DFT-r2SCAN run on ordered Cd0.6Hg0.4Se0.6Te0.2S0.2 in Cm (remark: doubtful: the gap is so narrow that the bands may be inverted) finished: electron band mass = 0.04 mₑ
mBEEF run on Nb2Fe3Ni in R-3m, parallel spin alignment finished: mean atomic volume = 12.8 A^3/atom
r²SCAN+D3(BJ) run on C20H18 in C2 (remark: without LO-TO splitting) finished: highest phonon wavenumber at q = 0 (without LO–TO splitting) = 3188 cm⁻¹
PBEsol+DMFT run on Tl3MnCl5 in I4/mcm finished: largest long-lived d-shell local moment in the paramagnetic state = 4.830 μ_B, largest instantaneous d-shell moment m_inst = 4.848 μ_B
MACE-MPA-0 (machine-learned potential) run on W6PtNi in P4/mmm finished: bulk modulus B0 = 292 GPa
DFT-HSE06 run on strontium chloride in P6_3/mmc finished: formation energy from the elements = -2.46 eV/atom [experimental value: SrCl2 (cubic, Fm-3m): formation enthalpy -828.9 kJ/mol (298 K)]
LAK run on Rh2CuAl in P2/m, on the lattice of Ni2CuAl (remark: doubtful) finished: average band velocity magnitude at EF = 5.337 10⁵ m/s
DFT-HSE06 run on Cd2AuGaSe4 in I-42m, in the Mg2AuGaSe4 lattice finished: calculated direct gap Eg,dir = 0.927 eV
DFT-PBEsol run on MgCrFe2B4 in Pmmm finished: formation energy from the elements = -0.38 eV/atom
DSH run on tantala in Cmmm, strained +5.4% in shear between [001] and [100] finished: calculated direct gap Eg,dir = 5.173 eV [experimental value: unstrained Ta2O5 (Amm2): band gap 4.0 eV (powder, diffuse reflectance)]
DFT-HSE06 run on Ba5Bi2OTe in P4/mmm finished: C33 = 56.68 GPa, C44 = 15.04 GPa, Hill-averaged Poisson ratio = 0.254, aggregate compressional wave velocity VP = 3.145 km/s, polycrystalline shear wave velocity = 1.806 km/s, θD from the mean sound velocity = 175.7 K
SOGGA run on NaHg2GaS4 in I-42m, (001) in-plane biaxial strain of +0.75% finished: mean atomic volume = 23.8 A^3/atom
DFT-r2SCAN run on CaSnC2O6 in R-3, (0001) in-plane biaxial strain of +3% (remark: doubtful) finished: orientationally averaged effective hole mass (harmonic average) = 2.555 mₑ
MS-PBEl run on Pb4CdSnS6 in P2/m (remark: doubtful: it includes the strain energy of another functional's geometry) finished: formation energy from the elements = -0.40 eV/atom
DFT-r2SCAN run on ordered Cd0.5Hg0.5Se0.5Te0.5 in P4/nmm finished: lattice parameter a = 4.126 Å, cell length c = 12.37 Å, mass density = 8.193 g/cm^3, ⟨dNN⟩ = 2.833 Å
DFT (LDA) run on PtCu3 in P4/nmm finished: DOS within ~0.2 eV of EF = 0.508 states/eV per atom
DFT-PBEsol run on Ru2As2TeSe in P-1, on the lattice of Fe2As2TeSe finished: electron band mass = 0.85 mₑ
DFT-HSE06 run on BaFeMnP2 in I-4m2 (remark: doubtful) finished: formation energy from the elements = -0.85 eV/atom
DFT-PBEsol run on TaMo3 in Immm, uniaxial strain ∥ [001]: +2%, transverse dimensions constant finished: DOS within ~0.2 eV of EF = 0.479 states/eV per atom, average band velocity magnitude at EF = 7.361 10⁵ m/s, energy difference ΔE with respect to the unstrained lattice = 7.630 meV/atom, applied uniaxial stress (σ > 0 for tension) = 7.862 GPa
MS0 run on MgZnGa in I4mm (remark: doubtful: it relaxed to a cell whose proportions differ from the given one's by over 8%) finished: mean atomic volume = 17.5 A^3/atom
PET-OMat-S (machine-learned potential) run on SnPtSe4 in Imma finished: lowest zone-center optical phonon frequency (negative if imaginary) = 53.59 cm⁻¹
DFT-PBEsol run on Sr2PdAl in R3m finished: bulk modulus B0 = 24 GPa
PBEsol+D3(BJ) run on C4H12I4N2 in P-1 finished: orientationally averaged effective hole mass (harmonic average) = 1.236 mₑ
DFT (LDA) run on MgPbSn2Se4 in P2/m, strained +3.6% in shear between [100] and [010] finished: energy difference ΔE with respect to the unstrained lattice = 3.144 meV/atom, shearing stress = 1.107 GPa
r²SCAN+rVV10 run on MnFeCo4Ga2 in R-3m, ordered, space group R-3m, 100% unlike pairs finished: DOS within ~0.4 eV of EF = 0.641 states/eV per atom, spin polarisation near the Fermi level = -20.69 %, maximum site-projected spin moment = 3.127 μ_B
DFT-r2SCAN run on merenskyite (palladium ditelluride), (10-10) in-plane biaxial strain of +1.5% finished: cell length c = 5.339 Å, mass density = 7.818 g/cm^3, ⟨dNN⟩ = 2.715 Å, minimum distance from Pd to its nearest neighbors = 2.715 Å, maximum distance from Pd to its first-shell neighbors = 2.727 Å, strain perpendicular to the (10-10) plane = -0.998 % [experimental value: unstrained PdTe2 (CdI2 type, P-3m1): density 8.29 g/cm³ (polycrystal); unstrained PdTe2 (merenskyite, P-3m1): a = 4.037, c = 5.132 Å]
r²SCAN0 run on Al2SiO5 in Pnnm finished: onset of the high-absorption region (α ≥ 10/μm) = 9.657 eV, reflectance (589 nm) = 4.622 %, refractive index n (λ = 589 nm) = 1.548, extinction coefficient at 589 nm = 0.000, refractive index n (λ = 193 nm) = 1.634, extinction coefficient at 193 nm = 0.000 [experimental value: refractive index 1.63 (andalusite, mean of principal indices)]
DFT-HSE06 run on ZnBiP in P3m1 finished: formation energy from the elements = 0.14 eV/atom
DFT-r2SCAN run on iron(II) telluride in Fm-3m (remark: not the ground state) finished: DOS within ~0.2 eV of EF = 2.254 states/eV per atom, average band velocity magnitude at EF = 1.827 10⁵ m/s, spin polarisation near the Fermi level = -79.99 %, maximum site-projected spin moment = 3.214 μ_B [experimental value: FeTe (P4/nmm): ordered moment 2 μB (for Fe)]
DFT-PBEsol run on Nb3WS6 in R3 finished: mean atomic volume = 17.2 A^3/atom
DFT-PBEsol run on PtCu6 in R-3 finished: mean atomic volume = 11.9 A^3/atom
DFT-PBEsol run on SrPd2Pb2 in P4/nmm finished: formation energy from the elements = -0.48 eV/atom